Computed values

tetragonal AcTeI [P4/nmm] by r²SCAN+rVV10 => volume per atom 37 Å³ per atom
La3Au3As4 [P-3m1] by r²SCAN+rVV10 => volume per atom 26 Å³ per atom
orthorhombic FeB₂ [Pnma] by DFT-r2SCAN => volume per atom 7 Å³ per atom; vs expt.: FeB2 (P6/mmm): volume 8.12 Å³/atom (diffraction)
Fr2CuTaS4 [C2] by r²SCAN+rVV10 => volume per atom 31 Å³ per atom
cubic Li₂PdPb [Fm-3m] by DFT-r2SCAN => volume per atom 16 Å³ per atom
Y4Pt7Ge6 [Im-3m] by DFT-r2SCAN => volume per atom 18 Å³ per atom
rhombohedral KNbO₂ [R-3m] by DFT-r2SCAN => volume per atom 13 Å³ per atom
hexagonal LuPdTl [P-62m] by DFT-r2SCAN => volume per atom 21 Å³ per atom
rhombohedral Ba₂HfSnO₆ [R-3m] by DFT-r2SCAN => volume per atom 14 Å³ per atom
tetragonal Cs₂VBr₆ [I4/mmm] by r²SCAN+U+rVV10 => volume per atom 33 Å³ per atom
Li2PdH6 [Fm-3m] by DFT-r2SCAN => volume per atom 8 Å³ per atom
tetragonal BaNdCo₂O₆ [P4/mmm] by DFT-PBE => volume per atom 12 Å³ per atom